[PET-OMat-S (machine-learned potential)] theta-alumina: volume = 9.6 Å³/atom; vs experimental value: volume 9.37 Å³/atom (diffraction)
[PBEsol] Zn3Al in Cmmm: volume = 14.7 Å³/atom